{"compound": "tetragonal Ca1 Ge3 Mg4", "space_group": "P4/mmm", "method": "vdW-DF-C09", "calculated energy gap [eV]": 0.00}
{"compound": "gamma-N", "method": "B1WC", "calculated smallest valence-to-conduction band gap at the same k-point [eV]": 9.050, "expt.": "N2 (Pa-3): optical gap 8.5 eV (film, 6 K, VUV absorption)"}
{"compound": "ScTa3Zr2", "space_group": "P-62m", "system": "on the lattice of ScHf3Zr2", "method": "sX-LDA", "N(E) within ~0.2 eV of EF [states/eV per atom]": 1.014}
{"compound": "monoclinic Br4 Li1 Sc1", "space_group": "P2/m", "method": "DFT-r2SCAN", "remark": "doubtful: it includes the strain energy of another functional's geometry", "heat of formation [eV/atom]": -2.01}
{"compound": "cubic TiAl3", "method": "MEAM (force field)", "lowest zone-center optical phonon frequency (negative if imaginary) [1/cm]": 224.1}
{"compound": "cubic F6 Tl2 V1", "space_group": "Fm-3m", "system": "+1.6% uniaxial strain parallel to [111]", "method": "DFT-PBEsol", "lowest zone-center optical phonon frequency (negative if imaginary) [1/cm]": 43.47}
{"compound": "cubic Ag7 Sn1", "space_group": "Fm-3m", "method": "N12", "calculated energy gap [eV]": 0.00}
{"compound": "monoclinic Nb2 O6 Pb1", "space_group": "C2/m", "method": "MACE-MPA-0 (machine-learned potential)", "average volume per atom [Å^3/atom]": 15.6, "expt.": "Nb2 O6 Pb1 (R3m): volume 13.62 Å³/atom (diffraction)"}